First-principles data

When a two-dimensional structure of GaSe (+2.25% biaxial strain in its plane) is calculated with PBEsol+D3, the energy relative to the unstrained cell is 8.195 meV/atom and the mean in-plane stress, positive in tension is 1.971 N/m.

We ran GLLB-SC on W$_{3}$MoSe$_{5}$Te$_{3}$ (P3m1) (+3% shear strain between [11-20] and [0001]) and found that its electron effective mass is 0.47 electron masses.

We ran LDA on Pb$_{5}$Zr$_{3}$Ti$_{2}$O$_{15}$ (R3m) (+2.4% biaxial strain in the (0001) plane, other dimensions held) and found that its electron effective mass is 0.82 electron masses.

We ran r2SCAN on NbWCr$_{2}$N$_{2}$ (P4/nmm) (P4/nmm order with 0% unlike pairs) (remark: doubtful: it includes the strain energy of another functional's geometry) and found that its energy relative to the P4/nmm order with 50% unlike pairs is 0.590 meV/atom.

We ran PBEsol on ordered Mg$_{0.75}$Zn$_{0.25}$O (P3m1) (+3% biaxial strain in the (11-20) plane) and found that its hole mass (harmonic mean over directions) is 0.998 m_e, its energy relative to the unstrained cell is 11.38 meV/atom and its mean in-plane stress, positive in tension is 5.428 GPa.

When B20 RuGe (P213) (+2% biaxial strain in the (111) plane, other dimensions held) is calculated with HSE06 (remark: doubtful: the step to a band edge, which was taken from another method's bands, may not hold here), the calculated smallest direct gap is 0.656 eV. Measurements on unstrained RuGe (B20 cubic, P213) find a band gap of 0.15 eV (ceramic, electrical resistivity).

We ran PET-MAD-S 1.6+D3(BJ) (machine-learned potential) on ordered MoS$_{0.75}$Se$_{1.25}$ (P3m1) (P3m1 order with 10% unlike pairs) and found that its formation energy is -0.9 eV per atom.

When CaNi2Ge2 (I4/mmm) is calculated with PBE, the density of states within about 0.2 eV of the Fermi level is 0.635 states/eV per atom.

We ran PBE+U on Sr$_{2}$TiTaO$_{6}$ (P4/mmm) and found that its volume is 13 Å³ per atom.

We ran PBEsol on MnFe$_{2}$ (C2/m) (+1.2% uniaxial strain along [001]) and found that its density of states within about 0.4 eV of the Fermi level is 1.133 states/eV per atom, its largest spin moment on one atom is 1.464 μB, its energy relative to the unstrained cell is 1.539 meV/atom and its uniaxial stress, positive in tension is 3.981 GPa.

When ordered Sc$_{0.5}$In$_{0.5}$N (Fd-3m) is calculated with SevenNet-l3i5+D3(BJ) (machine-learned potential), the volume is 12 Å³ per atom.

We ran GFN1-xTB (tight binding) on TiMoSe$_{4}$ (P-6m2) (+1.5% uniaxial strain along [0001], other dimensions held) (remark: doubtful: it relaxed to a cell whose proportions differ from the given one's by over 8%) and found that its calculated band gap is 0.0 eV.

When FeNi$_{2}$ (Cmmm) is calculated with LDA, the density of states within about 0.2 eV of the Fermi level is 0.871 states/eV per atom, the spin polarisation near the Fermi level is -54.12 % and the largest spin moment on one atom is 2.509 μB.

When CsCdCl$_{3}$ (R3m) (on the lattice of CsGeCl3) is calculated with PET-OMat-S (machine-learned potential), the shear modulus (Hill average) is 9.07 GPa, the Young's modulus (Hill average) is 22.64 GPa, the elastic constant C11 is 28.31 GPa, the elastic constant C12 is 8.83 GPa, the elastic constant C13 is 8.49 GPa and the elastic constant C33 is 26.47 GPa.

We ran PBEsol on Ni$_{4}$AgCuSn$_{2}$ (P4/mmm) (-0.5% uniaxial strain along [100]) and found that its density of states within about 0.2 eV of the Fermi level is 0.571 states/eV per atom, its energy relative to the unstrained cell is 0.027 meV/atom and its uniaxial stress, positive in tension is -0.217 GPa.

When Al$_{3}$TaO$_{7}$ (C222$_{1}$) is calculated with MACE-MPA-0 (machine-learned potential), the volume is 10 Å³ per atom.